TaN (P-6m2): calculated and measured properties

### Lattice constant c
| source | value | notes |
|---|---|---|
| DFT-LDA | 2.848 Å | calculated |
| expt. | 2.883 Å | diffraction |

### Lattice constant a
| source | value | notes |
|---|---|---|
| DFT-LDA | 2.904 Å | calculated |
| expt. | 2.936 Å | B_h |

### Bulk modulus
| source | value | notes |
|---|---|---|
| DFT-LDA | 382.2 GPa | calculated |
| r2SCAN meta-GGA | 360.9 GPa | calculated |
| expt. | 351 GPa | powder, in situ high-pressure X-ray diffraction |

### Volume
| source | value | notes |
|---|---|---|
| DFT-LDA | 10.4 Å³/atom | calculated |
| DFT (PBE) | 10.94 Å³/atom | calculated |
| expt. | 10.78 Å³/atom | diffraction |